DFT results

Q: What does LDA give for GaPt₂Ti₃ (space group P4/mmm)?
A: The formation enthalpy is -0.81 eV atom⁻¹.

Task: estimate the PBEsol result for RhLaBN (space group P4/nmm).
Answer: formation enthalpy -1.18 eV atom⁻¹

Task: estimate the PBEsol result for HgMgC₄N₄S₄ (space group I4̄).
Answer: formation enthalpy -0.01 eV atom⁻¹

Task: estimate the BEEF-vdW result for InRbO₂ (space group R3̄m).
Answer: formation enthalpy -1.55 eV atom⁻¹

Q: What does r²SCAN give for ScTiV2P2 (space group I4mm)?
A: The formation enthalpy is -1.17 eV atom⁻¹.

Q: What does LAK give for Na2ZrSe3 (space group C2/m) (remark: doubtful: it includes the strain energy of another functional's geometry)?
A: The formation enthalpy is -1.50 eV atom⁻¹.

Task: estimate the HSE06 result for Mg2Mn3O8 (space group P63mc) (remark: doubtful: the cells may differ in a second way, such as a distortion that only some of them made, so their differences needn't come from the stated change).
Answer: formation enthalpy -2.04 eV atom⁻¹

Task: estimate the LDA result for YLa₃O₆ (space group P3m1).
Answer: formation enthalpy -3.69 eV atom⁻¹

Q: What does LDA give for Al₄PtCuTa₄ (space group Amm2) (remark: doubtful: it includes the strain energy of another functional's geometry)?
A: The formation enthalpy is -0.33 eV atom⁻¹.

Q: What does LDA give for InSbO4 (space group I41/amd)?
A: The formation enthalpy is -1.54 eV atom⁻¹.

Q: What does r²SCAN give for LaCuS2 (space group R-3m)?
A: The formation enthalpy is -1.56 eV atom⁻¹.

Q: What does PBEsol give for Pb3SnSeTe3 (space group P4/mmm)?
A: The formation enthalpy is -0.38 eV atom⁻¹.

Q: What does PBEsol give for Al₂Pt₃PdZr₂ (space group P3m1)?
A: The formation enthalpy is -1.08 eV atom⁻¹.

Task: estimate the HSE06+D3(BJ) result for ZrTa3Si4Te4 (space group I4mm).
Answer: formation enthalpy -0.64 eV atom⁻¹

Task: estimate the mBEEF result for lithium hexafluorotitanate (space group P3̄1m).
Answer: formation enthalpy -3.49 eV atom⁻¹

Task: estimate the PBEsol result for MoTi₂Si₆ (space group C222).
Answer: formation enthalpy -0.65 eV atom⁻¹

Q: What does PET-MAD-S 1.6 (machine-learned potential) give for Nb₂Ti (space group Cmmm)?
A: The formation enthalpy is 0.05 eV atom⁻¹.

Q: What does PBEsol give for In₂PAs (space group P3m1)?
A: The formation enthalpy is -0.19 eV atom⁻¹.

Task: estimate the PBEsol result for In₃AuPd₂ (space group P3̄m1).
Answer: formation enthalpy -0.38 eV atom⁻¹

Task: estimate the LDA result for Pb₄SiGe₃ (space group Pmm2) (remark: doubtful: it includes the strain energy of another functional's geometry).
Answer: formation enthalpy 0.27 eV atom⁻¹

Task: estimate the HSE06 result for CuZnAl4 (space group I41/amd) (remark: doubtful: it includes the strain energy of another functional's geometry).
Answer: formation enthalpy -0.05 eV atom⁻¹

Q: What does MACE-MPA-0 (machine-learned potential) give for Bi₂MgSrRb₂ (space group P4̄m2)?
A: The formation enthalpy is -0.55 eV atom⁻¹.

Task: estimate the r²SCAN result for In₂Ag₄CaSr₅ (space group C2/m).
Answer: formation enthalpy -0.34 eV atom⁻¹

Task: estimate the r2SCAN+D3(BJ) result for SnTiTa₂S₈ (space group P1̄).
Answer: formation enthalpy -1.13 eV atom⁻¹

Task: estimate the PBEsol result for MgSbSe₂I (space group C2/m).
Answer: formation enthalpy -0.77 eV atom⁻¹

Task: estimate the WC result for SnTaTi₂ (space group Ama2) (remark: doubtful: it includes the strain energy of another functional's geometry).
Answer: formation enthalpy -0.23 eV atom⁻¹

Q: What does optPBE-vdW give for WAlS4 (space group Cmmm)?
A: The formation enthalpy is -0.72 eV atom⁻¹.

Q: What does SCAN give for MoTi₂Ta₂P₅ (space group P6̄m2) (remark: doubtful: it includes the strain energy of another functional's geometry)?
A: The formation enthalpy is -0.94 eV atom⁻¹.

Q: What does LDA give for anorpiment (arsenic(III) sulfide) (remark: doubtful: it includes the strain energy of another functional's geometry)?
A: The formation enthalpy is -0.15 eV atom⁻¹.
When As2S3 (P21/c) is measured, the formation enthalpy is -92 kJ/mol (with the value derived for the crystal, at 298 K, by fluorine combustion calorimetry).

Q: What does OFR2 give for SiAsH (space group R3m) (remark: doubtful: it includes the strain energy of another functional's geometry)?
A: The formation enthalpy is -0.01 eV atom⁻¹.

Task: estimate the rVV10 result for Ta2VCo2Cu (space group C2/m) (remark: doubtful: it includes the strain energy of another functional's geometry).
Answer: formation enthalpy -0.12 eV atom⁻¹

Task: estimate the LAK result for ruthenium monosilicide (space group Cmcm) (remark: doubtful: it includes the strain energy of another functional's geometry).
Answer: formation enthalpy -0.08 eV atom⁻¹
In the lab, RuSi (phase not stated) shows a formation enthalpy of -67 kJ/mol, or -0.347 eV/atom (298 K).